Task: estimate the mBEEF result for rhombohedral NaAsSe2 (R-3m).
Answer: calculated smallest direct gap 1.655 eV
Experimentally, NaAsSe2 (Pc) has a band gap of 1.75 eV (powder, optical absorption edge).

Q: What does PBEsol+D3(BJ) give for trigonal KNaCu2Se2 (P-3m1) (remark: without LO-TO splitting)?
A: The ω_max(Γ) is 227 1/cm.

Q: What does DFT (r2SCAN) give for orthorhombic IrN2 (Pnnm) (remark: without LO-TO splitting)?
A: The ω_max(Γ) is 945 1/cm.

Task: estimate the hybrid DFT (HSE06) result for rhombohedral Pt2NiAl3 (R3m) (ε_biax = +1% in the (11-20) plane).
Answer: DOS within ~0.2 eV of E_F 0.352 states/eV per atom, E_strain 1.039 meV/atom and half-trace of the in-plane stress tensor (compression negative) 0.854 GPa

Task: estimate the vdW-DF2 result for hexagonal LaAlCO (P6_3mc) (remark: doubtful).
Answer: hole effective mass (harmonic mean over directions) 1.553 m_0

Task: estimate the DFT-LDA result for rhombohedral Mg2Zn3S4Te (R3m) (ε_biax = +0.75% in the (0001) plane).
Answer: cell volume per atom 22.2 Å3/atom

Task: estimate the DFT-LDA result for monoclinic PoTeSe4 (P2/m) (sheared by +3.6% between the [100] and [010] axes).
Answer: E_strain 2.959 meV/atom and shear stress τ 0.979 GPa

Task: estimate the DFT (r2SCAN) result for orthorhombic Cs2Au2ZnHgTe4 (C222).
Answer: enthalpy of formation -0.64 eV/atom

Task: estimate the DFT (r2SCAN) result for tetragonal W5Nb3 (P-4m2).
Answer: phonon resistivity ρ_ph perpendicular to c at room temperature 53.43 μΩ-cm, c-axis electron-phonon resistivity at room temperature 50.08 μΩ-cm, electron-phonon mass enhancement parameter λ 0.790 and electronic mean free path ℓ at room temperature 2.777 nm

Task: estimate the AM05 result for rhombohedral Na2CdSnBr6 (R3).
Answer: hole effective mass (harmonic mean over directions) 1.450 m_0

Task: estimate the PET-OMat-S (machine-learned potential) result for tetragonal TiWCN (I4_1md).
Answer: bulk modulus B_0 279 GPa

Q: What does hybrid DFT (HSE06) give for tetragonal CaZn3Al (I4mm)?
A: The cell volume per atom is 19.8 Å3/atom.